Calculated properties

Task: estimate the rSCAN result for ScCu4Al8 (space group I4/mmm) (remark: doubtful: it includes the strain energy of another functional's geometry).
Answer: formation energy from the elements -0.31 eV per atom

Measurements on Sr3P2O8 (R-3m) find a formation enthalpy of -985.4 kcal/mol, or -3.287 eV/atom (298 K).
Task: estimate the r²SCAN result for palmierite-type Sr3P2O8.
Answer: formation energy from the elements -3.17 eV per atom

Task: estimate the PBE result for AuCu5Br6 (space group P3m1) (remark: doubtful: it includes the strain energy of another functional's geometry).
Answer: formation energy from the elements -0.24 eV per atom

Task: estimate the LAK result for Au2I3 (space group No. 167) (remark: doubtful: it includes the strain energy of another functional's geometry).
Answer: formation energy from the elements -0.05 eV per atom

Task: estimate the PBEsol result for Al5B2N7 (space group R3m).
Answer: formation energy from the elements -1.18 eV per atom

Q: What does PBE give for TiMoN2 (space group No. 164) (remark: doubtful: it includes the strain energy of another functional's geometry)?
A: The formation energy from the elements is -1.01 eV per atom.

As measured, Si3N4 (P63/m) has a formation enthalpy of -828 kJ/mol, or -1.226 eV/atom (powder, 298.15 K, fluorine combustion calorimetry).
Task: estimate the PBE result for β-Si3N4 (space group P63/m) (started as P63/m) (remark: doubtful: it includes the strain energy of another functional's geometry).
Answer: formation energy from the elements -1.10 eV per atom

Experimentally, HfN (Fm-3m) has a formation enthalpy of -373.6 kJ/mol (298.15 K).
Q: What does LAK give for rock-salt HfN (space group Fm-3m)?
A: The formation energy from the elements is -1.80 eV per atom.

Task: estimate the PBE result for Ca3Hf3Al2C2 (space group No. 115).
Answer: formation energy from the elements -0.15 eV per atom

Measurements on HfO2 (phase not stated) find a formation enthalpy of -1113 kJ/mol, or -3.845 eV/atom (298 K).
Q: What does vdW-DF-cx give for rutile HfO2?
A: The formation energy from the elements is -3.71 eV per atom.

Q: What does SevenNet-0+D3(BJ) (machine-learned potential) give for SnSiO4 (space group F222)?
A: The formation energy from the elements is -2.08 eV per atom.

Task: estimate the r²SCAN result for Ge6SSe3Te2 (space group No. 12).
Answer: formation energy from the elements -0.07 eV per atom

Task: estimate the PBE result for CdPb2Se2Te (space group No. 44) (remark: doubtful: it includes the strain energy of another functional's geometry).
Answer: formation energy from the elements -0.48 eV per atom

Q: What does LDA give for Re3MoS4Se4 (space group Pm) (remark: doubtful: it includes the strain energy of another functional's geometry)?
A: The formation energy from the elements is -0.51 eV per atom.

Q: What does LAK give for Sr2BiNbTe6 (space group No. 164) (remark: doubtful: it includes the strain energy of another functional's geometry)?
A: The formation energy from the elements is -0.53 eV per atom.

Q: What does MACE-MPA-0 (machine-learned potential) give for Ni2IrCuAl2 (space group No. 115)?
A: The formation energy from the elements is -0.13 eV per atom.